Calculated properties

| Crystal | Space group | System | expt. | Method | Remark | Calculated energy band gap [eV] |
|---|---|---|---|---|---|---|
| Bi₂Sb₄Se₆Te₃ | C2/m | - | - | PBE+D3(BJ) | - | 0.2 |
| O₆SeTe | C2 | 2D sheet, 1L nanosheet | - | r2SCAN+D3(BJ) | - | 3.2 |
| Ca₄S₃Se | Pm-3m | - | - | HSE06@PBE | - | 3.4 |
| α-LiNOSi (100) surface | - | 5.2 Å thick | - | HSE06@PBE | - | 4.8 |
| Ga4AlP5 | I-4m2 | - | - | r²SCAN | - | 1.8 |
| Ga₂InSb₃ | Imm2 | - | - | GGA-PBE | - | 0.0 |
| Pb₆SSeTe₄ | Cmmm | - | - | GGA-PBE | - | 0.3 |
| BiS₃Sb₃Se₂Te | - | 2D sheet | - | GGA-PBE | - | 0.7 |
| AlO₃Y | R-3c | - | - | GGA-PBE | - | 5.1 |
| LuNaSSe | I41md | (100) surface, 11.2 Å film | - | HSE06@PBE | - | 3.3 |
| IrPtSi₂ (100) surface | Pmn2₁ | 3.5 Å thick | - | WC | - | 0.0 |
| BiNaS₂ | Fdd2 | - | BiNaS2 (alloy, Fm-3m): band gap 1.4 eV (nanostructure, optical absorption) | HSE06@PBE | - | 1.2 |
| Be₃O₄Zn (010) surface | Amm2 | 10.2 Å thick | - | PBE+D3 | - | 0.0 |
| rhombohedral BiFeO3 | R3c | - | - | WC | not the ground state | 0.0 |
| ClCu₂N (100) surface | C2 | 7.1 Å thick | - | revPBE | - | 0.0 |
| BaCO₃ (11-20) surface | R3m | 10.8 Å thick | - | GGA-PBE | - | 3.9 |
| cristobalite-like AsBO₄ (100) surface | - | 6.9 Å thick | - | PBE0@PBE | - | 6.3 |
| O₂PbSn | I-4m2 | 2D sheet, 2-layer-thick film | - | HSE06 | - | 2.1 |
| BN | Fmm2 | 2D sheet, 3-layer-thick film | BN (hexagonal, P63/mmc): band gap 5.9 eV (monolayer, 298 K, approximate value) | HSE06@PBE | - | 5.1 |
| AsNb₂P (010) surface | Imm2 | 3.4 Å thick | - | GGA-PBE | doubtful: the gap is so narrow that the bands may be crossed or inverted | 0.1 |
| La2AlLuO6 | Pm | - | - | HSE06 | - | 5.2 |
| α-OPb | - | - | band gap 1.96 eV (α, direct) | GLLB-SC | - | 2.7 |
| ThCr2Si2-type As₂BaRh₂ | - | - | - | GGA-PBE | - | 0.0 |
| tetragonal perovskite BaO₃Ti | - | - | band gap 3.3 eV (perovskite, approximate) | PBE0 | - | 3.9 |
| Cd₂S₃Zn | Cmc2₁ | - | - | PBE0@PBE | - | 3.2 |
| AlAs₃Ga₂ (100) surface | Imm2 | 4.0 Å thick | - | HSE06@PBE | - | 2.4 |
| O₄RuTi (100) surface | Cmmm | 12.9 Å thick | - | GGA-PBEsol | - | 0.0 |
| PtSb2 | P-3m1 | - | PtSb2 (pyrite, Pa-3): band gap 0.1 eV (indirect, optical absorption) | GGA-PBE | - | 0.0 |
| Cd₂MgO₃ (11-20) surface | P3m1 | 3.5 Å thick | - | HSE06 | - | 3.1 |
| KYS2 | R-3m | (11-20) surface, 8.1 Å film | KYS2 (R-3m): band gap 4.01 eV (doped, band edge in photoluminescence excitation) | HSE06@PBE | - | 3.7 |
| O₂Zr (100) surface | P4₂/nmc | 9.0 Å thick | bulk O2Zr (tetragonal, P42/nmc): band gap 5.8 eV | HSE06@PBE | - | 4.9 |
| Ag (001) surface | Fm-3m | 12.2 Å thick | bulk Ag (Fm-3m): band gap 0 eV (a metal, no gap) | LDA (VWN) | - | 0.0 |